First-principles data

With PET-OMAD-S (machine-learned potential), we obtain for Sc2In3GaN6 (space group P4mm, #99) a lowest zone-centre optic mode frequency (negative when imaginary) of -117.2 1/cm.

With PBEsol, we obtain for TiVSiGe (space group Pm, #6) (under biaxial strain of -0.8% in the (010) plane) a calculated energy gap of 0.00 eV.

Calculations on CaYScTe2Se2 (space group P2/m, #10) with optB88-vdW yield a directional harmonic mean hole mass ⟨1/m_h*⟩⁻¹ of 0.290 m0.

With SevenNet-l3i5 (machine-learned potential), we obtain for HfGeSi2O8 (space group I-4m2, #119) a lowest zone-centre optic mode frequency (negative when imaginary) of -113.8 1/cm.

Calculations on ordered PtNiGe0.5Si1.5 (space group Pm, #6) with PBEsol yield an a of 5.384 angstrom, a b-axis length of 3.475 angstrom, a c of 5.847 angstrom, a density of 10.09 g/cm^3, a mean distance to the closest neighbouring atom of 2.327 angstrom and a β angle of the conventional unit cell of 90.33 degrees.

Calculations on Au3Ag2Sn (space group C2/m) (+2.4% biaxial strain in the (001) plane, other dimensions held) with LDA (remark: doubtful) yield a total energy per atom referenced to zero strain of 19.84 meV atom⁻¹.

Calculations on AlNbO4 (aluminum orthoniobate) (space group Pnc2, #30) (under biaxial strain of -0.75% in the (100) plane) with PBEsol yield an a of 4.850 angstrom, a b-axis length of 4.568 angstrom, a c of 5.408 angstrom, a density of 5.097 g/cm^3, a mean distance to the closest neighbouring atom of 1.882 angstrom and a minimum first-shell distance around Al of 1.845 angstrom.

Calculations on GeO2 (germanium oxide) (space group I41/amd, #141) with PBEsol+U yield a cell volume per atom of 10.5 A^3/atom. Experimentally, GeO2 (P42/mnm) has a volume of 9.21 Å³/atom (diffraction).